Computed values

Crystal & Space group & expt. & Method & Result \\
\hline
LuBi2O4Br & P4/mmm & - & DFT (r2SCAN) & electrons per atom (filled shells, Bi 6p) 1.4; band centre from the valence band top (filled shells, Bi 6p) -3.54 eV; electrons per atom (filled shells, O 2p) 5.0; band centre from the valence band top (filled shells, O 2p) -2.57 eV; electrons per atom (filled shells, Br 4p) 5.5; band centre from the valence band top (filled shells, Br 4p) -1.80 eV \\
Ag$_5$Sb$_3$ & Cmmm & - & DFT (r2SCAN) & interband ε2 (3 eV) 11; interband ε2 (5 eV) 5.4 \\
CsHoZnSe3 & Cmcm & - & r2SCAN+rVV10 & electron density of states mass 0.86 m_e; effective density of conduction states at 300 K 2e+19 per cm³; distance to the next conduction band 0.26 eV; hole mass 0.65 m_e; hole density of states mass 1.1 m_e; effective density of valence states at 300 K 3.1e+19 per cm³ \\
C$_{14}$H$_{14}$N$_2$O$_5$ & P$\bar{1}$ & - & r2SCAN+rVV10 & electrons per atom (filled shells, N 2p) 3.7; band centre from the valence band top (filled shells, N 2p) -5.09 eV \\
NaLiSe & Pnma & - & DFT (r2SCAN) & gap slope with pressure 133 meV/GPa; computed gap slope with log volume -4.42 eV; computed least direct gap slope with log volume -4.42 eV; hydrostatic bulk modulus 33.2 GPa \\
ZrNi$_2$Pt & P4/mmm & - & DFT (r2SCAN) & bulk modulus 203 GPa \\
Zr$_6$CoGa$_2$H$_{10}$ & P$\bar{6}$2c & - & DFT (r2SCAN) & largest spin moment within a sphere 1.00 μB; mean spin splitting in the top 1 eV of filled states 0.009 eV; mean spin splitting in the bottom 1 eV of empty states 0.008 eV; largest spin polarisation of a current 0.0 %; best other order less best altermagnet 7.3 meV per magnetic atom \\
RbNaZn$_2$P$_2$ & P$\bar{3}$m1 & - & DFT (r2SCAN) & electrons per atom (filled shells, Rb 4p) 6.0; band centre from the valence band top (filled shells, Rb 4p) -12.14 eV; electrons per atom (filled shells, Zn 3d) 10; band centre from the valence band top (filled shells, Zn 3d) -7.14 eV; electrons per atom (filled shells, P 3p) 4.8; band centre from the valence band top (filled shells, P 3p) -2.22 eV \\
AgMgGaF$_6$ & P$\bar{3}$1c & - & r2SCAN+SOC & valence spin splitting 0.00 meV; valence spin splitting coefficient α 0.00 eV Å; conduction spin splitting 0.00 meV; conduction spin splitting coefficient α 0.00 eV Å \\
cubic CaZrF$_6$ & - & - & hybrid DFT (HSE06) & computed band gap 9.26 eV \\
La$_3$Zn$_9$Al$_2$ & Immm & - & DFT (r2SCAN) & states at the Fermi level 0.51 per eV per atom \\
ScGa$_2$MoO$_6$ & C2/c & - & r2SCAN+U shifted to the HSE06 gap & refractive index at 589 nm (nearly perpendicular to the bc plane) 2.02; refractive index at 589 nm (along b) 2.08; refractive index at 589 nm (at 3° from c) 2.11 \\
LaY$_2$Ni$_6$ & P6/mmm & - & DFT (r2SCAN) & elastic constant (C11) 173 GPa; elastic constant (C12) 104 GPa; elastic constant (C13) 70.7 GPa; elastic constant (C33) 125 GPa; elastic constant (C44) 35.0 GPa \\
CaFeGaO4 & Cmcm & - & r2SCAN+U & shear modulus 37.6 GPa; Young's modulus 102 GPa; Poisson ratio 0.36; density 4.20 g/cm³; hydrostatic bulk modulus 118 GPa; universal anisotropy index 3.0 \\
C3H15Mo3N3S4 & P-1 & volume = 11.07 Å³/atom (173 K, diffraction) & r2SCAN+rVV10 & volume 10.8 Å³ per atom \\
Ba$_3$Y$_2$ReO$_9$ & P$\bar{3}$m1 & - & hybrid DFT (HSE06) & computed band gap 1.17 eV \\